Calculated properties

PBEsol run on TiAs [P63/mmc] finished: average volume per atom = 16.8 Å³/atom
PET-OMat-S (machine-learned potential) run on hexagonal MnCoGe [P6_3/mmc], +2.4% biaxial strain in the (10-10) plane finished: average volume per atom = 12.7 Å³/atom
GAM run on CeLiGe [P6_3/mmc] (remark: doubtful) finished: average volume per atom = 23.9 Å³/atom
HSE06 run on WIr7 [Fm-3m] finished: average volume per atom = 14.1 Å³/atom
PBEsol run on AuInSn2 [P4mm] finished: average volume per atom = 23.3 Å³/atom
HSEsol+SOC run on ordered Ba0.5Ca0.5As [P-6m2], -1% uniaxial strain along [1-100] finished: average volume per atom = 30.4 Å³/atom
LAK run on Zr6GaSb [Pm-3] finished: average volume per atom = 22.5 Å³/atom
PET-OMat-S (machine-learned potential) run on SrCeHg2 [P4/mmm] finished: average volume per atom = 30.2 Å³/atom
PBEsol run on Ba2Nb2O7 [C2/m] finished: average volume per atom = 20.0 Å³/atom
TM run on MgLaNi2As2 [P-3m1] finished: average volume per atom = 16.9 Å³/atom
PET-OMAD-S (machine-learned potential) run on Y2O2Te [I4/mmm], +0.8% biaxial strain in the (110) plane finished: average volume per atom = 18.6 Å³/atom
MACE-MPA-0 (machine-learned potential) run on Ag2P2O7 [C2/m] finished: average volume per atom = 13.8 Å³/atom
r²SCAN run on MgTe [F-43m] finished: average volume per atom = 33.8 Å³/atom [experiment: MgTe (P63mc): volume 32.42 Å³/atom (diffraction)]
WC run on ordered Cs0.25Rb0.5K0.25I [Cmmm] finished: average volume per atom = 49.2 Å³/atom
PBEsol run on In2AlN3 [P-3m1], at 9 GPa finished: average volume per atom = 10.7 Å³/atom
PET-OMat-S (machine-learned potential) run on rock-salt SnSe [Fm-3m], -1.5% uniaxial strain along [111] finished: average volume per atom = 27.7 Å³/atom [experiment: unstrained SnSe (Fm-3m): volume 27.27 Å³/atom (diffraction)]
r²SCAN run on ordered CdS0.25Se0.25Te0.5 [R3m], at 3 GPa finished: average volume per atom = 23.7 Å³/atom
HSE06 run on Cu2ZnGeTe4 [I-42m] finished: average volume per atom = 27.5 Å³/atom
PBEsol run on IrSn2 [Fm-3m] finished: average volume per atom = 21.3 Å³/atom [experiment: volume 21.22 Å³/atom (diffraction)]
PET-OMAD-S (machine-learned potential) run on YIn3GaN5 [R3m] finished: average volume per atom = 15.2 Å³/atom
PBEsol run on NiAl4Si [P4/mmm] finished: average volume per atom = 16.2 Å³/atom
PBEsol run on CaMgAgY [F-43m] finished: average volume per atom = 25.3 Å³/atom
PBEsol run on ordered In0.875Al0.125 [Fm-3m] finished: average volume per atom = 24.5 Å³/atom
optPBE-vdW run on WTiRuNi [Pmmm] finished: average volume per atom = 14.2 Å³/atom
PBEsol run on CuBOSe [Cc] finished: average volume per atom = 12.7 Å³/atom
HSE06 run on CrCo2 [P6_3/mmc] finished: average volume per atom = 10.2 Å³/atom
vdW-DF2 run on ordered Mg0.25Zn0.75Se [Pm] finished: average volume per atom = 26.2 Å³/atom
HSE06 run on Nb2CuGe [P4/mmm] finished: average volume per atom = 15.5 Å³/atom
r²SCAN run on Na3WO3F3 [R3], -1.2% uniaxial strain along [0001] finished: average volume per atom = 13.1 Å³/atom
r²SCAN run on TaFePtPd [I-4m2], +1% biaxial strain in the (001) plane finished: average volume per atom = 14.9 Å³/atom
r²SCAN run on CdHg2Zn3Te6 [Pmm2] finished: average volume per atom = 31.8 Å³/atom
PBEsol run on MgRh2AgB [P4/mmm] finished: average volume per atom = 14.0 Å³/atom